{"compound": "intermetallic Co5Al4Pb", "space_group": "#123", "method": "PBEsol+DMFT", "calculated energy band gap [eV]": 0.00}
{"compound": "zirconium digermanide", "space_group": "#191", "method": "hybrid DFT (HSE06)", "remark": "doubtful: it includes the strain energy of another functional's geometry", "energy per atom referenced to the P6222 structure [meV per atom]": 474.5}
{"compound": "CuAgC4N6", "space_group": "#38", "system": "-1% biaxial strain in the (001) plane", "method": "DFT (PBEsol)", "calculated min. direct gap [eV]": 2.402}
{"compound": "C5H4N2O2", "space_group": "#11", "system": "at 4 GPa", "method": "r2SCAN+D3(BJ)", "minimum optical phonon frequency ω_min at the Γ point (imaginary modes negative) [cm^-1]": 57.66}
{"compound": "Ag2AlGaSTe3", "space_group": "#1", "method": "MACE-MPA-0 (machine-learned potential)", "heat of formation [eV atom⁻¹]": -0.40}
{"compound": "Tl2NbBr2I4", "space_group": "#139", "system": "on the lattice of Cs2NbBr2I4", "method": "rVV10", "N(E) within ~0.2 eV of EF [states/eV per atom]": 1.069}
{"compound": "intermetallic CoNi2Li", "space_group": "#123", "method": "DFT (LDA)", "magnetic moment [Bohr magnetons per atom]": 0.61}
{"compound": "Ca2Ga2O5", "space_group": "Ima2", "system": "-1% biaxial strain in the (001) plane", "method": "hybrid DFT (HSE06)", "calculated min. direct gap [eV]": 4.149}
{"compound": "HfSHCl", "space_group": "#160", "method": "rVV10", "calculated min. direct gap [eV]": 2.408}
{"compound": "GaSBr", "space_group": "#38", "method": "HSE06+D3", "calculated energy band gap [eV]": 3.45}
{"compound": "BeCu2GeS4", "space_group": "#82", "method": "PET-OMAD-S+D3(BJ) (machine-learned potential)", "mean atomic volume [Å³/atom]": 16.3}
{"compound": "tin indium bismuth telluride SnInBiTe4", "system": "two-dimensional (2D) nanosheet", "method": "DFT (LDA)", "remark": "doubtful", "valence band maximum below the vacuum level [eV]": 5.29}
{"compound": "V2O5", "space_group": "C2/c", "system": "on the lattice of Ta2O5", "method": "hybrid DFT (HSE06)", "calculated min. direct gap [eV]": 2.871, "expt.": "unstrained V2O5 (Pmmn): smallest direct gap 2.3 eV (powder, diffuse reflectance)"}
{"compound": "Sc2W2BC2", "space_group": "#1", "method": "DFT (PBEsol)", "mean atomic volume [Å³/atom]": 13.0}
{"compound": "Ba2Ni3Sb2O2", "space_group": "#139", "method": "WC", "remark": "doubtful", "magnetic moment [Bohr magnetons per atom]": 0.08}
{"compound": "tungsten selenide W3Se4", "space_group": "#176", "system": "on the lattice of Nb3Se4", "method": "r2SCAN+SOC", "remark": "doubtful: the average over energy may be far from the value at the Fermi level itself, and can even change the other way", "N(E) within ~0.4 eV of EF [states/eV per atom]": 0.597}